First-principles data

crystal, symmetry, case, theory, remark, result, experimental value
alpha-BaSnP2O8, -, +1.6% axial strain in the [001] direction, GGA-PBEsol, -, electron effective mass 0.65 m_e, -
cubic HfH2, -, -, PET-OMat-S (machine-learned potential), -, min. optical phonon freq. at Γ (imag. as negative) 1002 1/cm, -
CsCl-type AuZn, -, -, GGA-PBE, -, average volume per atom 16.1 Å³/atom, volume = 15.48 Å³/atom (diffraction)
orthorhombic perovskite BaTiO3, -, -, PW91, -, theoretical energy band gap 2.10 eV, BaTiO3 (P4mm): band gap = 3.1 eV (single crystal)
monoclinic Mg1 O3 Si1, "C2/m, #12", -, r²SCAN, doubtful: it includes the strain energy of another functional's geometry, E_form -3.07 eV per atom, Mg1 O3 Si1 (phase not stated): formation enthalpy = -3.2098 eV/atom (298 K)
rhombohedral ordered Sc0.5In0.5N, "R-3m, #166", under biaxial strain of -2.4% in the (0001) plane, HSEsol, -, theoretical energy band gap 2.82 eV, -
rhombohedral ordered Mg0.5Zn0.5O, "R-3m, #166", -, r²SCAN, -, relative energy E_rel (reference: P-3m1 ordering) -1.474 meV/atom, -
WMoSe3Te, P3m1, -, HSE, -, theoretical E_g (direct) 1.341 eV, -
orthorhombic C1 Si1, "Pmm2, #25", under biaxial strain of +1.2% in the (010) plane, GFN1-xTB (tight binding), -, average volume per atom 11.5 Å³/atom, "unstrained C1 Si1 (27-layer polytype, R3m): volume = 10.34 Å³/atom (diffraction)"
orthorhombic Al3 Mg1, "Cmmm, #65", -, PBE+D4, -, average volume per atom 17.3 Å³/atom, -
chalcopyrite LiInS2, I-42d, -, revPBE, -, average volume per atom 24.0 Å³/atom, LiInS2 (Pna21): volume = 22.43 Å³/atom (diffraction)
tetragonal Cd1 Rb1 Sb1, "P4/nmm, #129", -, PET-OMAD-S (machine-learned potential), -, min. optical phonon freq. at Γ (imag. as negative) 37.85 1/cm, -
cubic perovskite SrTaO3, "Pm-3m, #221", -, MACE-MPA-0 (machine-learned potential), -, average volume per atom 13.4 Å³/atom, -
In4 S1 Se1 Te2, -, sheet, DFT-LDA, doubtful, conduction band minimum below the vacuum level 4.53 eV, -
triclinic Li3 O12 Sb1 Te4, "P1, #1", -, GGA-PBE, -, directional harmonic mean hole mass ⟨1/m_h*⟩⁻¹ 2.230 m_e, -
Hf2GeTiO8, Pmm2, -, r²SCAN, -, theoretical E_g (direct) 1.926 eV, -
trigonal ordered Si0.5Ge0.5, "P-3m1, #164", "+2.4% equibiaxial strain in (11-20), other strain components zero", BLYP, -, min. optical phonon freq. at Γ (imag. as negative) 89.80 1/cm, -
cubic ReO3, "Pm-3m, #221", under an applied pressure of 5 GPa, revPBE, -, theoretical energy band gap 0.00 eV, "ReO3 (Pm-3m) at ambient pressure: band gap = 0 eV (metallic, no gap)"
tetragonal N3 Sc2 Y1, "I4/mmm, #139", -, GGA-PBE, without LO-TO splitting, highest Γ-point phonon frequency 574 1/cm, -
hexagonal Mo1 S2 Te2 W1, "P-6m2, #187", "-4.5% [1-100] uniaxial strain, lateral dimensions fixed", rVV10, -, mean nearest-neighbour distance 2.577 Å; minimum first-shell distance around Te 2.712 Å; maximum distance from Te to its first-shell neighbors 2.735 Å, -
triclinic ordered W0.75Mo0.25, "P-1, #2", -, GGA-PBEsol, -, mass per unit volume 17.23 g/cm3; mean nearest-neighbour distance 2.724 Å; a-axis length 5.223 Å; length of lattice vector b 5.223 Å; unit-cell parameter c 5.450 Å, -
BiFeO3, R3c, -, RPBE, not the ground state, net spin moment 0.72 μ_B/atom, "BiFeO3 (perovskite): saturation moment per atom = 0.01 μB (in a saturating field, 5 K, weak ferromagnetism of canted antiferromagnet, epitaxial film, SQUID magnetometry)"
monoclinic Cu5 Ni3 Pt2, "C2/m, #12", -3% axial strain in the [100] direction, GGA-PBE, doubtful, density of electronic states g(E) within roughly 0.2 eV on either side of the Fermi level 0.644 states/eV per atom, -
cubic Cd1 Ga4 Mg1 O8, "F-43m, #216", under biaxial strain of -2% in the (001) plane, GGA-PBE, -, average volume per atom 11.3 Å³/atom, -